formula, symmetry, functional, volume per atom [Å³ per atom], experiment
Ti3MoCo2, Cmmm, PBEsol, 13, -
Cd3Zn2Se2Te3, R3m, r2SCAN, 30, -
MoBiO4, Pnc2, r2SCAN, 13, -
CsRbK4O2Cl2, P4/m, SCAN0, 28, -
Sc8MnFeAl6, I4/mmm, PET-OMat-S (machine-learned potential), 18, -
NdAuSb2, P4/nmm, r2SCAN, 26, -
Zn2PCl, I-42d, PBEsol, 21, -
CoMg3Zn5, P-62m, PET-OMat-S (machine-learned potential), 16, -
chalcopyrite ZnSnSb2, -, WC, 32, -
BaS, P6_3/mmc, MACE-MPA-0 (machine-learned potential), 34, BaS (Fm-3m): volume 32.58 Å³/atom (diffraction)
TiPd7, I4/mmm, r2SCAN, 15, -
Rb2Li2SeTe, P4mm, r2SCAN, 30, -
RhAu8, I4/mmm, r2SCAN, 17, -
Sc4NiPt3Pd4Zn2Cd2, Fmm2, r2SCAN, 16, -
Al3Sc6In2GaN12, P-1, rev-vdW-DF2, 11, -
Hf2CuGe, P21/m, MACE-MPA-0 (machine-learned potential), 18, -
VMo5, Cmmm, r2SCAN, 15, -
Rb2SnBrCl5, I4mm, PBEsol, 30, -
BaRhB, P4/nmm, r2SCAN, 25, -
TiNb11, P2/m, PBEsol, 17, -
Ba4As2S, Fd-3m, PBEsol, 43, -
Zr10MoW, P-1, PET-OMat-S (machine-learned potential), 22, -
Cd2TaNbO7, Cm, SevenNet-0 (machine-learned potential), 16, -
AgRh3NiPt4, Fmm2, PET-OMat-S (machine-learned potential), 15, -
Rb2NiH4, I4/mmm, GAM, 21, -
TaTiCo5Ru, Pmm2, SevenNet-0 (machine-learned potential), 12, -
InPS3, Immm, PBEsol, 22, -
Rh3CoRu4, P2/m, r2SCAN, 13, -
GdFeSi, P4/nmm, PBEsol, 17, -
AlIn2Ga3As2Sb4, C222, HSE06, 23, -
In6Al2Sb5PAs2, Imm2, r2SCAN, 31, -
RuO2, C2/m, r2SCAN+rVV10, 11, RuO2 (P42/mnm): volume 10.46 Å³/atom (diffraction)